At the r2SCAN level, delafossite AgInO₂ (R3̄m, #166) shows an average volume per atom of 14.8 Å^3/atom. In the lab, AgInO2 (R-3m) shows a volume of 14.63 Å³/atom (diffraction).
According to PBEsol, NbSi (P213) has a DOS within ~0.2 eV of EF of 0.512 states/eV per atom.
At the MS2 level, NaGaSi (P6₃/mmc, #194) shows a calculated energy band gap of 0.50 eV.
At the EAM (force field) level, gamma′-Ni3Al (Pm-3m) (+2% uniaxial strain along [001]) shows an E_strained − E_unstrained of 1.654 meV atom⁻¹ and a uniaxial stress (tension positive) of 2.546 GPa.
According to r2SCAN, Zr₂Pt₂GaSb (I4̄2d, #122) (remark: doubtful) has a ⟨ε∞⟩ of 16.10 and a direction-averaged n(0) of 4.013.
At the r2SCAN level, Mg₂SnZn₂O₅ (R3m, #160) shows an average volume per atom of 12.8 Å^3/atom.
At the PBEsol level, TiCo₄Al₃ (I4/mmm, #139) shows a K0 of 193 GPa.
At the PBEsol level, Mg₂Pd₃In (R3̄m, #166) shows a DOS within ~0.2 eV of EF of 0.347 states/eV per atom, a Hill-averaged shear modulus GH of 44.26 GPa, an E_VRH of 117.2 GPa, an elastic tensor component C11 of 172.2 GPa, an elastic tensor component C12 of 66.04 GPa and an elastic tensor component C13 of 80.72 GPa.